Simulation summary

Na4SnO4 in P-1, No. 2, +1% uniaxial strain along [001] by PBE0@PBE -> theoretical VBM–CBM gap 4.37 eV
Ba2ZrHfO6 in P4/mmm by DFT (PBE) -> theoretical VBM–CBM gap 3.30 eV
AuAlNCl in R3m by PBE+D3(BJ) -> theoretical VBM–CBM gap 0.00 eV
ZrTiSn2S8 in C2/m, No. 12, -2.4% biaxial strain in the (001) plane by HSE03 -> theoretical VBM–CBM gap 0.80 eV
In in I4_1/amd, No. 141 by revTPSS -> theoretical VBM–CBM gap 0.00 eV [measured: In (I4/mmm): band gap 0 eV (a metal, no gap)]
ZrSe2 in P-3m1, on the lattice of PtSe2 by r2SCAN+rVV10 (remark: doubtful: it relaxed to a cell whose proportions differ from the given one's by over 8%) -> theoretical VBM–CBM gap 0.00 eV [measured: unstrained ZrSe2 (1T, P-3m1): band gap 1.1 eV]
Ga2PAs in F-43m, No. 216 by hybrid DFT (HSE06) -> theoretical VBM–CBM gap 1.90 eV [measured: Ga2PAs (alloy, F-43m): band gap 2.0 eV (300 K)]
Ga3PAs2 in P63mc by HSE06@PBE -> theoretical VBM–CBM gap 1.50 eV